Formula & Symmetry & System & Theory & Result & measured \\
\hline
monoclinic PdCo3 & C2/m, #12 & (001) plane strained biaxially by +1.5% & PBEsol & unit cell dimension a 8.925 angstrom; lattice constant b 5.177 angstrom; c 4.338 angstrom; density 9.964 g/cm³; avg. NN distance r_NN 2.448 angstrom; distance from cobalt to the closest atom in its first coordination shell 2.407 angstrom & - \\
monoclinic Hg2Zn2S2TeSe & Pm, #6 & - & PBE & unit cell dimension a 6.907 angstrom; lattice constant b 4.223 angstrom; c 7.321 angstrom; density 6.242 g/cm³; avg. NN distance r_NN 2.469 angstrom; lattice parameter β (conventional cell) 90.04 degrees & - \\
Cs2LaV2O7 & P-1 & - & PBE+U & unit cell dimension a 5.606 angstrom; lattice constant b 5.636 angstrom; c 12.47 angstrom & - \\
hexagonal InCsO2 & P6_3/mmc, #194 & pressure: 4 GPa & PBEsol & unit cell dimension a 3.376 angstrom; c 13.02 angstrom; density 7.226 g/cm³; avg. NN distance r_NN 2.404 angstrom; distance from cesium to the closest atom in its first coordination shell 2.911 angstrom; longest Cs bond length in the first coordination shell 2.911 angstrom & - \\
HfWO4 & P4/mmm & - & PBEsol & unit cell dimension a 3.533 angstrom; c 4.857 angstrom; density 11.68 g/cm³; avg. NN distance r_NN 2.126 angstrom; distance from tungsten to the closest atom in its first coordination shell 2.117 angstrom; longest W bond length in the first coordination shell 2.117 angstrom & - \\
2H-tungsten(IV) selenide & P6_3/mmc, #194 & (0001) plane strained biaxially by -1.5% & PBE+D3(BJ) & unit cell dimension a 3.231 angstrom; c 12.87 angstrom; density 9.755 g/cm³; avg. NN distance r_NN 2.528 angstrom; distance from selenium to the closest atom in its first coordination shell 2.528 angstrom; longest Se bond length in the first coordination shell 2.528 angstrom & unstrained WSe2 (2H hexagonal, P63/mmc): a = 3.282, c = 12.96 Å (quoted from earlier work); unstrained WSe2 (P63/mmc): density 9.2 g/cm³ \\
orthorhombic Nb3HfO8 & Cmmm, #65 & under uniaxial strain of +0.8% in the [100] direction & PBEsol & unit cell dimension a 6.880 angstrom; lattice constant b 6.911 angstrom; c 6.015 angstrom; density 6.795 g/cm³; avg. NN distance r_NN 2.037 angstrom; longest Nb bond length in the first coordination shell 2.062 angstrom & - \\
tetragonal GaInPAs & P-4m2, #115 & (001) plane strained biaxially by -0.75% & PBEsol & unit cell dimension a 4.038 angstrom; c 11.66 angstrom; density 5.071 g/cm³; avg. NN distance r_NN 2.461 angstrom; distance from gallium to the closest atom in its first coordination shell 2.395 angstrom; longest Ga bond length in the first coordination shell 2.457 angstrom & - \\
monoclinic Ta2AlLaO8 & C2, #5 & (100) plane strained biaxially by -1% & PBE & unit cell dimension a 6.688 angstrom; lattice constant b 11.70 angstrom; c 4.928 angstrom; density 6.827 g/cm³; avg. NN distance r_NN 1.932 angstrom; distance from tantalum to the closest atom in its first coordination shell 1.924 angstrom & - \\
orthorhombic GaFeNa4O5 & Cmcm, #63 & - & PBE+U & unit cell dimension a 9.810 angstrom; lattice constant b 5.796 angstrom; c 10.19 angstrom & - \\
tetragonal NbDyS4 & I-4m2, #119 & - & PBEsol & unit cell dimension a 5.009 angstrom; c 11.18 angstrom; density 4.542 g/cm³; avg. NN distance r_NN 2.455 angstrom; distance from dysprosium to the closest atom in its first coordination shell 2.536 angstrom; longest Dy bond length in the first coordination shell 2.725 angstrom & - \\
tetragonal Cu2Ag3Co & P4mm, #99 & pressure: 1.5 GPa & PBE & unit cell dimension a 2.795 angstrom; c 11.19 angstrom; density 9.686 g/cm³; avg. NN distance r_NN 2.622 angstrom; distance from cobalt to the closest atom in its first coordination shell 2.484 angstrom; longest Co bond length in the first coordination shell 3.045 angstrom & - \\